Calculated properties

rVV10 predicts that α-potassium ytterbium tungstate has a magnetic moment of 0.08 μB/atom.
revPBE predicts that fluorite-type strontium chloride (remark: without LO-TO splitting) has a highest zone-center phonon of 161 cm-1.
r²SCANh gives orthorhombic ZrPd [Cmcm] a volume of 18.9 Å³/atom.
BLYP gives orthorhombic IrGe [Pnma] a lattice constant a of 5.649 Å, a lattice constant b of 3.770 Å and a lattice constant c of 6.471 Å. In the lab, IrGe (Pnma) shows a = 5.611, b = 3.49, c = 6.281 Å (diffraction, on the paper's own axes).
LAK gives foordite tin niobate a formation energy of -2.66 eV/atom.
LDA predicts that monazite cerium phosphate has a magnetic moment of 0.17 μB/atom.
RPBE gives L12 HfRh<sub>3</sub> a volume of 15.7 Å³/atom. Experimentally, it has a volume of 14.96 Å³/atom (diffraction).
BLYP gives omeiite (OsAs<sub>2</sub>) a volume of 18.4 Å³/atom. When it is measured, the volume is 16.66 Å³/atom (298 K, diffraction).
r²SCAN+rVV10, corrected for spin-orbit coupling gives PbBi2S4 [Pnma] a formation energy of -0.39 eV/atom.
HSEsol gives monoclinic FeTe<sub>2</sub>O<sub>5</sub>Br [P2<sub>1</sub>/c] a spin moment of Fe of 3.94 μB. In experiments on it, the ordered moment is 4.02 μB (single crystal, for Fe, amplitude of incommensurate modulated moment, combined 1.8 K and 5 K data, neutron diffraction).
r²SCAN+rVV10 predicts that orthorhombic cesium lead bromide has an isotropic shear modulus of 7.11 GPa, an isotropic Young's modulus of 19.0 GPa, an isotropic Poisson's ratio of 0.336, an elastic constant C11 of 31.9 GPa, an elastic constant C12 of 13.8 GPa and an elastic constant C13 of 18.7 GPa. Experiment gives it a Young's modulus of 15.8 GPa.
HSE06+D3 gives tetradymite-type Sb<sub>2</sub>Te<sub>2</sub>Se a calculated least direct gap of 0.30 eV. Experiment gives Sb2Te2Se (R-3m) a band gap of 0.34 eV (296 K, optical transmission).
vdW-DF2 gives cubic LaTi<sub>2</sub>Al<sub>20</sub> [Fd-3m] a magnetic moment of 0.00 μB/atom.
PBE gives rhombohedral thallium(I) oxide [R-3m] a volume of 25.3 Å³/atom. In the lab, it shows a volume of 22.51 Å³/atom (diffraction).
r²SCAN+D3 predicts that trigonal manganese(II) iodide [P-3m1] (remark: D3 may have made this false; in its own antiferromagnetic order) has a magnetic moment of 0.00 μB/atom.
revPBE+D3 gives trirutile nickel tantalate (remark: D3 may have made this false) a spin moment of Ni of 1.55 μB. Measurements on it find an ordered moment of 1.93 μB (tri-rutile, for Ni, 2 K, neutron powder diffraction).
r²SCAN+D4 gives SrFe12O19 [P63/mmc] a calculated least direct gap of 1.19 eV. Measurements on SrFe12O19 (P63/mmc) find a smallest direct gap of 1.7 eV.
r²SCAN+D4 gives tetragonal Na<sub>2</sub>Ti<sub>2</sub>Sb<sub>2</sub>O [I4/mmm] a lattice constant a of 4.158 Å and a lattice constant c of 16.421 Å. As measured, it has a = 4.144, c = 16.561 Å.
vdW-DF-cx predicts that orthorhombic Ba<sub>2</sub>GdInSe<sub>5</sub> [Cmc2<sub>1</sub>] has a spin moment of Gd of 6.89 μB.
RPBE predicts that orthorhombic CsGdCdSe<sub>3</sub> [Cmcm] has a calculated least direct gap of 1.39 eV. In experiments on it, the band gap is 2.54 eV (single crystal, (001) face).
PBE0 gives roquesite (copper indium sulfide) (remark: without LO-TO splitting) a highest zone-center phonon of 330 cm-1. Experiment gives CuInS2 (I-42d) a highest zone-centre phonon of 328 cm⁻¹ (infrared spectroscopy).
r2SCAN gives orthorhombic osmium sesquisilicide [Pbcn] a volume of 14.0 Å³/atom. Measurements on it find a volume of 13.74 Å³/atom (diffraction).
r²SCAN+D3 predicts that rock-salt YbS [Fm-3m] has a volume of 21.0 Å³/atom. Experiment gives it a volume of 22.87 Å³/atom (diffraction).
revTPSS gives paramelaconite (Cu<sub>4</sub>O<sub>3</sub>) a lattice constant a of 5.793 Å and a lattice constant c of 9.900 Å. In experiments on Cu4O3 (I41/amd), a = 5.837, c = 9.932 Å (paramelaconite).